According to GGA-PBEsol, Ba2ZrTiN4 [P4mm] has an effective mass of electrons of 0.25 m_0.
At the PET-OMAD-S (machine-learned potential) level, trigonal PbCdSSe [P3m1] (remark: without LO-TO splitting) shows an ω_max(Γ) of 290 cm^-1.
At the LDA level, trigonal Ga₇AlN₅As₃ [P3m1] (under biaxial strain of -1.5% in the (0001) plane) shows a DOS within ~0.4 eV of E_F of 0.103 states/eV per atom.
According to GGA-PBEsol, monoclinic LuNbS₄ [C2/c] (remark: without LO-TO splitting) has an ω_max(Γ) of 431 cm^-1.
At the GGA-PBEsol level, Mg2YSbO6 [R-3] shows an elastic stiffness c13 of 81.25 GPa, an elastic stiffness c33 of 215.8 GPa, an elastic stiffness c44 of 73.15 GPa, an isotropic Poisson ratio (VRH) of 0.261, a polycrystalline longitudinal sound velocity of 7.236 km s⁻¹ and an aggregate shear-wave velocity V_S of 4.114 km s⁻¹.
At the HSE06+D3(BJ) level, monoclinic C₂Cl₄S₂ [P2₁/c] (external pressure of 1.5 GPa) shows a lowest zone-center optical phonon frequency (negative if imaginary) of 35.18 cm^-1.
At the LDA level, monoclinic Si₂SeO₃ [C2] (remark: doubtful: it includes the strain energy of another functional's geometry) shows an excess enthalpy over a mechanical mixture of I4̄2d SiO₂ and I4̄2d SiSe₂ of 80.11 meV atom⁻¹.
According to GGA-PBEsol, cubic InAl₃Sb₄ [P4̄3m] (remark: without LO-TO splitting) has an ω_max(Γ) of 320 cm^-1.
At the LDA level, monoclinic Mg₂BeHgZn₂Te₆ [C2] shows a direction-averaged hole mass m_h (harmonic mean) of 0.247 m_0.
According to BLYP, ZnAgIn2Al6 [Amm2] has a DOS within ~0.4 eV of E_F of 0.336 states/eV per atom.
At the r²SCAN level, trigonal NiTeSe [P3m1] shows a phonon-limited in-plane resistivity ρ_ab at room temperature of 23.00 μΩ-cm, a c-axis electron-phonon resistivity at room temperature of 26.01 μΩ-cm, an electron-phonon interaction constant lambda of 0.380 and a mean free path l_e of conduction electrons at room temperature of 7.616 nm.
According to HSE, trigonal TaV₃Ge₂C₂ [P3m1] has an E_form of -0.58 eV per atom.
According to MS1, tetragonal MgGeN₂ [I4̄2d] has a calculated band gap of 3.07 eV. In the lab, MgGeN2 (Pna21) shows a band gap of 4.28 eV (film, optical transmittance).
According to GGA-PBEsol, Cu2ZnPd [Fm-3m] has a DOS within ~0.4 eV of E_F of 0.323 states/eV per atom and a Γ-point frequency of the computational cell's topmost phonon branch of 227.9 cm^-1.
According to HSEsol, CrB-type YGe [Cmcm] (-0.8% biaxial strain in the (001) plane) has a calculated band gap of 0.00 eV. In experiments on unstrained YGe (Cmcm), the band gap is 0 eV (metallic, no gap).
According to GGA-PBEsol, monoclinic Be₂HgZnS₄ [Cm] has a B_0 of 78 GPa.
According to MACE-MPA-0 (machine-learned potential), tetragonal NiMgZn₅ [P4/mmm] has an E_form of -0.03 eV per atom.
According to SOGGA11, orthorhombic Sc₃N₂S [Immm] has a calculated band gap of 0.00 eV.
At the HSE level, orthorhombic CdZnGeO₄ [Pmc2₁] (remark: doubtful: it relaxed to a cell whose proportions differ from the given one's by over 8%) shows an effective mass of electrons of 0.26 m_0.
According to r²SCAN, tetragonal Nb₃B₂ [P4/mbm] has an E_form of -0.72 eV per atom.
According to TM, monoclinic Sr₄Br₃Cl₅ [Pm] has an excess enthalpy over a mechanical mixture of Pnma SrBr₂ and Pnma SrCl₂ of 9.420 meV atom⁻¹.
According to r²SCAN, cubic CaMg₃Te₄ [Pm3̄m] has a direction-averaged hole mass m_h (harmonic mean) of 0.312 m_0, a Voigt–Reuss–Hill shear modulus of 30.69 GPa, an aggregate Young's modulus Y (VRH) of 75.53 GPa, a Γ-point frequency of the computational cell's topmost phonon branch of 223.0 cm^-1, an excess enthalpy over a mechanical mixture of Fm3̄m CaTe and Fm3̄m MgTe of 45.44 meV atom⁻¹ and an isotropic Poisson ratio (VRH) of 0.231.
At the GGA-PBEsol level, orthorhombic Rb₃NaI₄ [Cmmm] shows an effective mass of electrons of 0.32 m_0.
According to SG4, tetragonal Na₂InPS₄ [I4̄2m] has a lowest zone-center optical phonon frequency (negative if imaginary) of 13.91 cm^-1, a relative permittivity ε_r (electronic contribution, averaged over directions) of 5.650, a directionally averaged long-wavelength refractive index of 2.377 and an optical birefringence (extraordinary minus ordinary) of 0.228.
According to GGA-PBEsol, B11 TiAg [P4/nmm] (+1.2% shear strain between [100] and [001]) has a lowest zone-center optical phonon frequency (negative if imaginary) of 97.19 cm^-1.
According to SCAN+rVV10, full-Heusler ScPd₂Sn (uniaxial [001] strain of +1%) has a volume per atom of 17.2 Å3/atom. When unstrained ScPd2Sn (Fm-3m) is measured, the volume is 17.19 Å³/atom (diffraction).
According to GGA-PBEsol, V4W [I4/m] has a DOS within ~0.2 eV of E_F of 1.360 states/eV per atom, a Voigt–Reuss–Hill shear modulus of 55.33 GPa, an aggregate Young's modulus Y (VRH) of 153.1 GPa, an elastic stiffness c11 of 306.8 GPa, an elastic stiffness c12 of 192.5 GPa and an elastic stiffness c13 of 157.0 GPa.
At the SevenNet-l3i5 (machine-learned potential) level, tetragonal Cs₂Sr₂PBi [P4mm] (under biaxial strain of +3% in the (100) plane) shows an E(ε) − E(0) of 8.423 meV atom⁻¹ and an average in-plane stress (σ_xx + σ_yy)/2 (tensile > 0) of 0.902 GPa.
According to HLE17, cubic BaPdF₆ [Fm3̄m] (remark: doubtful) has an effective mass of electrons of 1.59 m_0.
At the BEEF-vdW level, monoclinic Fr₂Ga₂As₂O [C2/m] (remark: without LO-TO splitting) shows an ω_max(Γ) of 552 cm^-1.
At the HSE12s level, tetragonal YAgZnAl₂ [I4mm] shows a calculated band gap of 0.00 eV.
According to r²SCAN, tetragonal K₂ScH₅ [P4/mmm] has a total (electronic + ionic) dielectric constant of 10.2.